Simulation summary

HSEsol gives VRu2Si (space group Fm-3m) (remark: not the ground state) a largest on-site spin moment of 1.110 Bohr magnetons.
DFT (LDA) gives CrTi2SiC4 (space group P3m1) a largest on-site spin moment of 1.450 Bohr magnetons.
Measurements on MnF3 (monoclinic, C2/c) find an ordered moment of 4 μB (for Mn, neutron diffraction). TM predicts that MnF3 (space group Pm-3m) has a largest on-site spin moment of 3.744 Bohr magnetons.
In the lab, BiCrO3 (C2/c) shows an ordered moment of 2.55 μB (for Cr, by neutron diffraction). PBE0 predicts that BiCrO3 (space group R-3c) (remark: not the ground state) has a largest on-site spin moment of 2.575 Bohr magnetons.